Simulation summary

| crystal | space group | system | measured | functional | remark | enthalpy of formation [eV atom⁻¹] |
|---|---|---|---|---|---|---|
| AgYMg₂ | F-43m, No. 216 | - | - | HSE06 | - | -0.20 |
| GdNiGe | P63/mmc | - | - | PBEsol | - | -0.78 |
| GaAl₂WHf₂ | C2/m, No. 12 | - | - | PBEsol | - | -0.36 |
| MoReB₂ | I-4m2, No. 119 | 1/1 SL | - | PBEsol | - | -0.34 |
| Pd₃Pt₄Fe | I4/mmm, No. 139 | - | - | r2SCAN | doubtful: it includes the strain energy of another functional's geometry | -0.16 |
| ordered Hf₀.₅Zr₀.₅NiSiGe | Pmm2, No. 25 | 1/1 SL | - | MACE-MPA-0 (machine-learned potential) | - | -0.60 |
| BeMgCa₂Sb₂H₂ | P3m1, No. 156 | 1/1 SL | - | PET-MAD-S 1.6 (machine-learned potential) | - | -0.64 |
| rutile-type ruthenium(IV) oxide | - | - | formation enthalpy -305.1 kJ/mol (298 K, Kubaschewski thermochemical tables) | vdW-DF-cx | doubtful: it includes the strain energy of another functional's geometry | -1.17 |
| La₆LuYO₂ | Pmma, No. 51 | 2/2 SL | - | PBEsol | - | -1.18 |
| BaSr2CaIr4 | Pm | 1 + 1 superlattice | - | PET-OMAD-S (machine-learned potential) | - | -0.16 |
| Ba₂HFI₂ | P-4m2, No. 115 | 1/1 SL | - | WC | doubtful: it includes the strain energy of another functional's geometry | -2.18 |
| VTaSi₄ | P4/mmm, No. 123 | 1/1 SL | - | rMS-RPBEl | - | -0.37 |